Q: What does SevenNet-0 (machine-learned potential) give for VZrTiN3 (space group I4mm)?
A: The shear modulus (Hill average) is 94.50 GPa, the Young's modulus (Hill average) is 252.0 GPa, the elastic constant C11 is 419.5 GPa, the elastic constant C12 is 282.8 GPa, the elastic constant C13 is 135.9 GPa and the elastic constant C33 is 363.9 GPa.

Task: estimate the PBEsol result for rutile-type zinc difluoride.
Answer: shear modulus (Hill average) 35.33 GPa, Young's modulus (Hill average) 95.96 GPa, elastic constant C11 126.5 GPa, elastic constant C12 99.48 GPa and elastic constant C13 95.10 GPa
Measurements on ZnF2 (P42/mnm) find a shear modulus of 39.4 GPa, a C11 of 125.5 GPa, a C12 of 91.8 GPa and a C13 of 83 GPa.

Task: estimate the PBEsol result for NaCl-type barium sulphide.
Answer: shear modulus (Hill average) 26.00 GPa, Young's modulus (Hill average) 65.78 GPa, elastic constant C11 104.6 GPa, elastic constant C12 17.66 GPa and elastic constant C44 18.18 GPa

Task: estimate the PBEsol result for Li₂CaGeO₄ (lithium calcium germanate) (space group I4̄2m) ((001) in-plane biaxial strain of +1.5%).
Answer: shear modulus (Hill average) 49.31 GPa, Young's modulus (Hill average) 124.4 GPa, elastic constant C11 203.9 GPa, elastic constant C12 34.28 GPa and elastic constant C13 60.14 GPa

Q: What does PET-OMAD-S (machine-learned potential) give for rock-salt SrO (space group Fm-3m) (at 3 GPa)?
A: The shear modulus (Hill average) is 59.30 GPa, the Young's modulus (Hill average) is 148.2 GPa, the elastic constant C11 is 200.9 GPa, the elastic constant C12 is 47.72 GPa, the elastic constant C44 is 49.93 GPa and the Poisson's ratio (Hill average) is 0.250.
Experiment gives SrO (Fm-3m) at ambient pressure a Young's modulus of 146.9 GPa (240 K, Hill average of single-crystal elastic constants), a C11 of 170 GPa (298 K), a C12 of 42 GPa (single crystal, 200 K) and a C44 of 59.5 GPa (single crystal, 200 K). Experiment gives SrO (cubic, Fm-3m) at ambient pressure a shear modulus of 59 GPa (293 K, polycrystal average from single-crystal data) and a Poisson's ratio of 0.21 (293 K, polycrystal average from single-crystal data).

Task: estimate the PBEsol result for rock salt rubidium fluoride (space group Fm3̄m).
Answer: shear modulus (Hill average) 14.46 GPa, Young's modulus (Hill average) 37.20 GPa, elastic constant C11 59.85 GPa, elastic constant C12 13.62 GPa and elastic constant C44 10.46 GPa
Experiment gives it a shear modulus of 12.84 GPa (rock salt, 295 K, Hill average of single-crystal constants, ultrasonic pulse), a Young's modulus of 33.35 GPa (NaCl structure, polycrystal, 298 K, Voigt-Reuss-Hill average of single-crystal constants, from single-crystal elastic constants), a C11 of 55.25 GPa (NaCl structure, single crystal, 298 K, adiabatic, ultrasonic), a C12 of 12.5 GPa (rock salt, single crystal) and a C44 of 9.1 GPa (rock salt, single crystal).

Q: What does PET-OMAD-S (machine-learned potential) give for Al3PAs2 (space group I-4m2)?
A: The shear modulus (Hill average) is 37.46 GPa, the Young's modulus (Hill average) is 95.79 GPa, the elastic constant C11 is 130.8 GPa, the elastic constant C12 is 30.85 GPa, the elastic constant C13 is 55.27 GPa and the elastic constant C33 is 104.8 GPa.

Task: estimate the PET-OMAD-S (machine-learned potential) result for GaBP₂ (space group P4̄m2).
Answer: shear modulus (Hill average) 70.88 GPa, Young's modulus (Hill average) 176.3 GPa, highest zone-centre vibration of the computed cell 663.5 cm⁻¹, Poisson's ratio (Hill average) 0.244, longitudinal speed of sound in a polycrystal 7.385 km/s and transverse speed of sound in a polycrystal 4.298 km/s

Q: What does PBEsol give for rock salt lithium iodide?
A: The shear modulus (Hill average) is 15.06 GPa, the Young's modulus (Hill average) is 37.00 GPa, the elastic constant C11 is 42.76 GPa, the elastic constant C12 is 12.68 GPa, the elastic constant C44 is 15.07 GPa and the highest zone-centre vibration of the computed cell is 173.1 cm⁻¹.
Experiment gives it a shear modulus of 10.89 GPa (NaCl structure, polycrystal, 298 K, Voigt-Reuss-Hill average of single-crystal constants, from single-crystal elastic constants), a Young's modulus of 27.45 GPa (NaCl structure, polycrystal, 298 K, Voigt-Reuss-Hill average of single-crystal constants, from single-crystal elastic constants), a C11 of 28.5 GPa (NaCl type, 298 K, adiabatic), a C12 of 14 GPa (300 K) and a C44 of 13.5 GPa (300 K).

Task: estimate the PET-OMAD-S (machine-learned potential) result for Hg₄TeS₃ (space group P4̄3m).
Answer: shear modulus (Hill average) 14.02 GPa, Young's modulus (Hill average) 38.62 GPa, highest zone-centre vibration of the computed cell 246.6 cm⁻¹, energy of mixing from HgTe and HgS in the F-43m structure 22.64 meV/atom, Poisson's ratio (Hill average) 0.377 and longitudinal speed of sound in a polycrystal 3.029 km/s

Q: What does PET-OMAD-S (machine-learned potential) give for pyrite-type rhodium ditelluride?
A: The shear modulus (Hill average) is 46.59 GPa, the Young's modulus (Hill average) is 122.1 GPa, the elastic constant C11 is 174.7 GPa, the elastic constant C12 is 73.23 GPa, the elastic constant C44 is 44.02 GPa and the Poisson's ratio (Hill average) is 0.310.

Task: estimate the PBEsol result for GaP (gallium(III) phosphide).
Answer: shear modulus (Hill average) 52.69 GPa, Young's modulus (Hill average) 130.9 GPa, elastic constant C11 134.0 GPa, elastic constant C12 59.79 GPa and elastic constant C44 66.65 GPa
Experimentally, GaP (F-43m) has a shear modulus of 56.5 GPa, a Young's modulus of 140 GPa, a C11 of 142 GPa (293 K), a C12 of 63 GPa (zincblende) and a C44 of 70.47 GPa (zincblende, single crystal, 300 K, n-type, 1-8e16 cm-3).

Q: What does PET-OMAD-S (machine-learned potential) give for BiAgBa (space group P6₃/mmc)?
A: The shear modulus (Hill average) is 22.60 GPa, the Young's modulus (Hill average) is 55.99 GPa, the elastic constant C11 is 87.31 GPa, the elastic constant C12 is 28.93 GPa, the elastic constant C13 is 19.95 GPa and the elastic constant C33 is 38.60 GPa.

Q: What does PET-OMAD-S (machine-learned potential) give for LiGa3 (space group Pm-3m)?
A: The shear modulus (Hill average) is 16.51 GPa, the Young's modulus (Hill average) is 45.68 GPa, the elastic constant C11 is 93.28 GPa, the elastic constant C12 is 50.96 GPa, the elastic constant C44 is 13.98 GPa and the Poisson's ratio (Hill average) is 0.383.

Task: estimate the PET-MAD-S 1.6 (machine-learned potential) result for ZnAlLi₂ (space group F4̄3m) (1/1 SL).
Answer: shear modulus (Hill average) 42.77 GPa, Young's modulus (Hill average) 96.36 GPa, highest zone-centre vibration of the computed cell 408.3 cm⁻¹, Poisson's ratio (Hill average) 0.127, longitudinal speed of sound in a polycrystal 5.781 km/s and transverse speed of sound in a polycrystal 3.780 km/s

Q: What does PBEsol give for AuYO₂ (space group P6₃/mmc)?
A: The shear modulus (Hill average) is 27.78 GPa, the Young's modulus (Hill average) is 77.64 GPa, the elastic constant C11 is 177.1 GPa, the elastic constant C12 is 67.86 GPa and the elastic constant C13 is 100.6 GPa.

Q: What does r²SCAN give for Al₂RhRu (space group P4/mmm) (1/1 SL)?
A: The shear modulus (Hill average) is 124.5 GPa, the Young's modulus (Hill average) is 313.8 GPa, the Drude plasma energy (mean over directions) is 5.978 eV, the Drude plasma energy (in the basal plane) is 6.002 eV, the Drude plasma energy (along c) is 5.929 eV and the resistivity times mean free path, ρλ (mean over directions) is 10.62 10⁻¹⁶ Ω m².

Task: estimate the PET-OMAD-S (machine-learned potential) result for antiperovskite InSc₃C (space group Pm3̄m).
Answer: shear modulus (Hill average) 80.36 GPa, Young's modulus (Hill average) 189.9 GPa, elastic constant C11 212.2 GPa, elastic constant C12 43.02 GPa, elastic constant C44 77.66 GPa and Poisson's ratio (Hill average) 0.182

Q: What does PBEsol give for CaAl2Si2-type Cd₂BaAs₂?
A: The shear modulus (Hill average) is 28.33 GPa, the Young's modulus (Hill average) is 71.84 GPa, the elastic constant C11 is 98.89 GPa, the elastic constant C12 is 31.18 GPa and the elastic constant C13 is 29.92 GPa.

Q: What does PBEsol give for GaInN₂ (space group R3̄m) ((0001) in-plane biaxial strain of -3%)?
A: The shear modulus (Hill average) is 132.5 GPa, the Young's modulus (Hill average) is 336.9 GPa, the elastic constant C11 is 442.2 GPa, the elastic constant C12 is 180.4 GPa and the elastic constant C13 is 121.5 GPa.

Q: What does PBEsol give for ZnTe (space group F-43m) (+2% uniaxial strain along [111])?
A: The shear modulus (Hill average) is 24.01 GPa, the Young's modulus (Hill average) is 61.91 GPa, the energy relative to the unstrained cell is 2.126 meV/atom, the Poisson's ratio (Hill average) is 0.289 and the longitudinal speed of sound in a polycrystal is 3.777 km/s.
Measurements on unstrained ZnTe (F-43m) find a shear modulus of 23.4 GPa, a Young's modulus of 61.1 GPa, a Poisson's ratio of 0.3 and a longitudinal speed of sound of 3.8 km/s (298 K).

Task: estimate the PBEsol result for KCl (potassium chloride).
Answer: shear modulus (Hill average) 10.01 GPa, Young's modulus (Hill average) 25.48 GPa, elastic constant C11 43.70 GPa, elastic constant C12 6.14 GPa, elastic constant C44 6.39 GPa and Poisson's ratio (Hill average) 0.272
When KCl (Fm-3m) is measured, the shear modulus is 10 GPa (cubic, polycrystal, 293 K), the Young's modulus is 25 GPa (cubic, polycrystal, 293 K), the C11 is 40.69 GPa (cubic, single crystal, 298 K), the C12 is 6.6 GPa (rocksalt), the C44 is 6.5 GPa (single crystal) and the Poisson's ratio is 0.278 (NaCl structure, polycrystal, 298 K, Voigt-Reuss-Hill average of single-crystal constants, from single-crystal elastic constants).

Task: estimate the GFN1-xTB (tight binding) result for Ga2PAs (space group R-3m) (on the lattice of Al2PAs).
Answer: shear modulus (Hill average) 38.84 GPa, Young's modulus (Hill average) 105.5 GPa, elastic constant C11 175.1 GPa, elastic constant C12 92.37 GPa, elastic constant C13 106.2 GPa and elastic constant C33 157.3 GPa

Q: What does PET-OMAD-S (machine-learned potential) give for ZnHgSe₂ (space group P3m1)?
A: The shear modulus (Hill average) is 19.10 GPa, the Young's modulus (Hill average) is 51.34 GPa, the elastic constant C11 is 77.57 GPa, the elastic constant C12 is 43.52 GPa, the elastic constant C13 is 38.40 GPa and the elastic constant C33 is 101.1 GPa.